## MnAu7 (space group I4/mmm)
PBEsol results
density of states within about 0.4 eV of the Fermi level: 0.396 states/eV per atom
highest zone-centre vibration of the computed cell: 161.8 cm⁻¹
largest spin moment on one atom: 4.216 μB

## Sc6Se5S (space group P-62m)
PBEsol results
longitudinal speed of sound in a polycrystal: 5.760 km/s
transverse speed of sound in a polycrystal: 3.290 km/s
elastic Debye temperature: 404.9 K

## AlGa2PBi2 (space group I-4m2)
PBEsol results
formation energy: 0.0 eV/atom

## titanium palladium telluride TiPdTe4 (space group P-3m1)
PET-OMat-S (machine-learned potential) results
remark: without LO-TO splitting
highest zone-center phonon: 242 cm-1

## Mn-Fe compound Mn3Fe5 (space group R32)
MEAM (force field) results
remark: doubtful: the cell and its end members may not have kept one structure
energy of mixing from Mn and Fe in the Pm-3n structure: -25.91 meV/atom

## niobium gallium carbide Nb3GaC2 (space group P63/mmc)
PBEsol results
density of states within about 0.4 eV of the Fermi level: 0.303 states/eV per atom
shear modulus (Hill average): 143.3 GPa
Young's modulus (Hill average): 353.6 GPa
elastic constant C11: 415.0 GPa
elastic constant C12: 116.8 GPa
elastic constant C13: 143.5 GPa

## tantalum tungsten nitride Ta3W5N8 (space group C2/m)
PBEsol results
density of states within about 0.4 eV of the Fermi level: 0.386 states/eV per atom
shear modulus (Hill average): 201.3 GPa
Young's modulus (Hill average): 515.1 GPa
highest zone-centre vibration of the computed cell: 625.0 cm⁻¹
Poisson's ratio (Hill average): 0.280
longitudinal speed of sound in a polycrystal: 6.397 km/s

## hafnium niobium fluoride HfNbF6 (space group Fm-3m)
PBEsol results
volume: 18 Å³/atom

## Au-Cu-Sn compound Au2CuSn (space group R3m)
HSE06 results
density of states within about 0.2 eV of the Fermi level: 0.268 states/eV per atom
mean Fermi velocity: 12.10 10⁵ m/s

## InAsS (space group P21/m)
PBEsol results
remark: without LO-TO splitting
highest zone-center phonon: 274 cm-1

## paramontroseite vanadium(IV) oxide (space group Pnma)
PBEsol results
density of states within about 0.4 eV of the Fermi level: 0.512 states/eV per atom
spin polarisation near the Fermi level: 85.88 %
largest spin moment on one atom: 0.840 μB

## GaAl2N3 (space group P3m1), -1% biaxial strain in the (0001) plane
vdW-DF-cx results
calculated band gap: 3.0 eV
experiment: GaAl2N3 (alloy, P63mc): band gap 4.87 eV (film, optical transmittance and reflectance)